Computed values

rhombohedral Mn$_{5}$Al$_{8}$, Na$_{Mn}$ center (next to 3 Al and 9 Mn), 1 out of 10 by HSE06 -> density of states N(E) averaged over approximately E$_{F}$ ± 0.4 eV 0.398 states/eV per atom, spin polarization around the Fermi energy -26.88 %, largest atomic spin magnetic moment 4.037 Bohr magnetons
NbSn$_{2}$Se$_{2}$S$_{4}$ (C2/m, monoclinic) by r2SCAN+D3(BJ)-ATM -> density of states N(E) averaged over approximately E$_{F}$ ± 0.4 eV 0.288 states/eV per atom, ΔH$_{mix}$ relative to NbSn$_{2}$S$_{6}$ (C2/m) and NbSn$_{2}$Se$_{6}$ (C2/m) 10.14 meV per atom
NpPd$_{5}$Al$_{2}$ (Fmmm, orthorhombic), neutral V$_{Pd}$ center (12-fold site), calculated in a cell of 32 atoms by LDA -> density of states N(E) averaged over approximately E$_{F}$ ± 0.4 eV 1.262 states/eV per atom, net spin magnetization integrated over the cell 0.024 Bohr magnetons, largest atomic spin magnetic moment 3.285 Bohr magnetons
Ca$_{2}$MgZn$_{4}$Al$_{3}$ (P$\bar{4}$m2, tetragonal), neutral Zn$_{Al}$ center (5-fold site), calculated in a cell of 30 atoms by MS0 -> density of states N(E) averaged over approximately E$_{F}$ ± 0.4 eV 0.422 states/eV per atom
Ti$_{3}$Pt (Pm$\bar{3}$n, cubic), Ca$_{Pt}$ center, 1 out of 8 by LDA -> density of states N(E) averaged over approximately E$_{F}$ ± 0.4 eV 1.287 states/eV per atom
LaCoGa$_{6}$ (P4/mmm, tetragonal), Ge$_{Ga}$ center (next to 2 Co and 3 Ga), 1 out of 24 by HSE06 -> density of states N(E) averaged over approximately E$_{F}$ ± 0.4 eV 0.261 states/eV per atom
CrMoRu6Al4 (Amm2) by PBEsol -> density of states N(E) averaged over approximately E$_{F}$ ± 0.4 eV 0.498 states/eV per atom, spin polarization around the Fermi energy 32.44 %, largest atomic spin magnetic moment 1.364 Bohr magnetons, ΔH$_{mix}$ relative to CrRu$_{3}$Al$_{2}$ (Cmmm) and MoRu$_{3}$Al$_{2}$ (Cmmm) -3.768 meV per atom
TiTaV$_{2}$Ge$_{2}$ (P4mm, tetragonal), Pb$_{Ta}$ center, 1 out of 4 by PBEsol -> density of states N(E) averaged over approximately E$_{F}$ ± 0.4 eV 0.656 states/eV per atom
VPd14Ga (P4/mmm), neutral V-on-Pd antisite (site 5 of 5), 32-atom cell by HSE06 -> density of states N(E) averaged over approximately E$_{F}$ ± 0.4 eV 0.590 states/eV per atom
PdCuTe$_{4}$ (P2/m, monoclinic), neutral V$_{Pd}$ center, calculated in a cell of 24 atoms by r²SCAN (remark: doubtful: the cells may differ in a second way, such as a distortion that only some of them made, so their differences needn't come from the stated change) -> density of states N(E) averaged over approximately E$_{F}$ ± 0.4 eV 0.473 states/eV per atom
MnCoAl$_{12}$ (Amm2, orthorhombic) by HSE06 -> density of states N(E) averaged over approximately E$_{F}$ ± 0.4 eV 0.257 states/eV per atom
W$_{2}$MoN$_{3}$ (P$\bar{6}$m2, hexagonal) by r²SCAN -> density of states N(E) averaged over approximately E$_{F}$ ± 0.4 eV 0.509 states/eV per atom
TaNbMoCr (F$\bar{4}$3m, cubic), W$_{Mo}$ center, 1 out of 8 by r2SCAN+SOC -> density of states N(E) averaged over approximately E$_{F}$ ± 0.4 eV 0.924 states/eV per atom
Pd2Au2Cu (C2/m), Cd substituting for Pd (next to 7 Au, 3 Cu and 2 Pd), 12.5% Cd by BEEF-vdW (remark: doubtful: the average over energy may be far from the value at the Fermi level itself, and can even change the other way) -> density of states N(E) averaged over approximately E$_{F}$ ± 0.4 eV 0.398 states/eV per atom
Ta$_{3}$Cr (P4/mmm, tetragonal), neutral V$_{Ta}$ center (13-fold site), calculated in a cell of 32 atoms by HSE06 -> density of states N(E) averaged over approximately E$_{F}$ ± 0.4 eV 0.825 states/eV per atom
CePd2Zn3 (P6/mmm), Ga substituting for Zn, 1 in 18 by LDA -> density of states N(E) averaged over approximately E$_{F}$ ± 0.4 eV 1.930 states/eV per atom, spin polarization around the Fermi energy 35.78 %, net spin magnetization integrated over the cell 3.76 Bohr magnetons, largest atomic spin magnetic moment 0.526 Bohr magnetons
Heusler TiCo$_{2}$Al (Fm$\bar{3}$m, cubic), Cu$_{Ti}$ center, 12.5% Cu substitution by PBEsol -> density of states N(E) averaged over approximately E$_{F}$ ± 0.4 eV 0.676 states/eV per atom, spin polarization around the Fermi energy 16.83 %, net spin magnetization integrated over the cell 3.907 Bohr magnetons, largest atomic spin magnetic moment 0.323 Bohr magnetons
Pd$_{8}$CdGa$_{3}$ (P1, triclinic) by r2SCAN+D3(BJ) -> density of states N(E) averaged over approximately E$_{F}$ ± 0.4 eV 0.290 states/eV per atom, ΔH$_{mix}$ relative to Pd$_{2}$Cd (C2/m) and Pd$_{2}$Ga (C2/m) 1.029 meV per atom
6R-TaS$_{2}$, Pt$_{Ta}$ center (site 1 of 2), 1 out of 8 by HSE06+D3(BJ) -> density of states N(E) averaged over approximately E$_{F}$ ± 0.4 eV 0.362 states/eV per atom
Ta5As2P3 (P-6m2), Al substituting for As, 1 in 6 by PBEsol -> density of states N(E) averaged over approximately E$_{F}$ ± 0.4 eV 0.301 states/eV per atom
CaNi4Sb2 (P42/mnm) by PBEsol -> density of states N(E) averaged over approximately E$_{F}$ ± 0.4 eV 0.872 states/eV per atom
Zr$_{2}$Rh$_{2}$In (P4/mbm, tetragonal), neutral In$_{Rh}$ center, calculated in a cell of 30 atoms by HSE06 -> density of states N(E) averaged over approximately E$_{F}$ ± 0.4 eV 0.468 states/eV per atom
Hf4GaSnN2 (P-6m2) by PBEsol -> density of states N(E) averaged over approximately E$_{F}$ ± 0.4 eV 0.348 states/eV per atom
A15 Nb3Pt (Pm-3n), Pd substituting for Nb, 1 in 24 by HSE06 -> density of states N(E) averaged over approximately E$_{F}$ ± 0.4 eV 0.722 states/eV per atom
Ge$_{5}$Si$_{2}$C (Pm, monoclinic), Al$_{Ge}$ center (site 4 of 5), 2.5% Al substitution by PBEsol -> density of states N(E) averaged over approximately E$_{F}$ ± 0.4 eV 0.150 states/eV per atom
Ba$_{2}$FeWO$_{6}$ (Fm$\bar{3}$m, cubic) by r2SCAN+rVV10 -> density of states N(E) averaged over approximately E$_{F}$ ± 0.4 eV 0.243 states/eV per atom, spin polarization around the Fermi energy -99.71 %, largest atomic spin magnetic moment 3.760 Bohr magnetons; vs expt.: Ba2FeWO6 (I4/m): ordered moment 3.49 μB (for Fe, 10 K, neutron powder diffraction)
Ba2Pd4SbBi3 (C222), Pt substituting for Pd (site 2 of 3), 1 in 12 by MS-B86bl -> density of states N(E) averaged over approximately E$_{F}$ ± 0.4 eV 0.503 states/eV per atom
Hf$_{3}$VZn$_{8}$ (Cm, monoclinic), Al$_{Zn}$ center (site 2 of 4), 1 out of 24 by r²SCAN -> density of states N(E) averaged over approximately E$_{F}$ ± 0.4 eV 0.472 states/eV per atom, spin polarization around the Fermi energy -7.54 %, net spin magnetization integrated over the cell 4.453 Bohr magnetons, largest atomic spin magnetic moment 2.652 Bohr magnetons
Mg$_{13}$Ag$_{2}$ (P$\bar{1}$, triclinic), Pb$_{Ag}$ center, 1 out of 6 by MS2 (remark: doubtful) -> density of states N(E) averaged over approximately E$_{F}$ ± 0.4 eV 0.356 states/eV per atom
CdI2-type HfTe$_{2}$, Sn$_{Te}$ center, 1 out of 18 by rev-vdW-DF2 -> density of states N(E) averaged over approximately E$_{F}$ ± 0.4 eV 0.375 states/eV per atom
BaIrNiZn (R3m, rhombohedral) by LDA -> density of states N(E) averaged over approximately E$_{F}$ ± 0.4 eV 0.736 states/eV per atom
TiIr$_{4}$Zn$_{2}$Ga (P4/mmm, tetragonal) by SG4 -> density of states N(E) averaged over approximately E$_{F}$ ± 0.4 eV 0.210 states/eV per atom